Compound	Space group	System	Theory	Remark	Formation energy [eV atom⁻¹]	observed
TeBiBr	P3m1	-	r2SCAN+D3(BJ)	-	-0.64	formation enthalpy = -127.2 kJ/mol (298 K, from decomposition vapour pressure data)
HfZr4MoN6	P3m1	-	r2SCAN-L	-	-1.54	-
ordered Ba0.5Ca0.5AuZn	P-3m1	-	DFT-HSE06	-	-0.56	-
AlTiB4	P6/mmm	superlattice, 2/2 stacking	DFT-r2SCAN	-	-0.55	-
Ga2InTe2	R3m	-	PET-OMat-S (machine-learned potential)	-	-0.21	-
In4TlCl2Br3	C2/m	-	DFT-PBEsol	-	-0.75	-
Ta4C3O	Pm-3m	-	DFT (LDA)	doubtful: it includes the strain energy of another functional's geometry	-0.86	-
ordered In0.8Al0.2P0.4Sb0.6	R3m	-	DFT (LDA)	-	-0.14	-
CGe12Si3	P3m1	-	DFT-HSE06	-	0.20	-
OsSrRb2O6	Fm-3m	-	DFT-r2SCAN	-	-1.85	-
Sc2Sn	P63/mmc	-	DFT (LDA)	-	-0.64	-
Ti4RuAg	P4/mmm	-	DFT-HSE06	-	-0.34	-
V3Ta2TiN6	P3m1	-	WC	doubtful: it includes the strain energy of another functional's geometry	-1.57	-
Ru2CoAl3	P4/mmm	-	MS0	-	-0.73	-
InMn2Hf3	Cmmm	-	AM05	-	-0.08	-
Al2MgTe4	P4/nbm	-	MS2	doubtful: it includes the strain energy of another functional's geometry	-0.49	-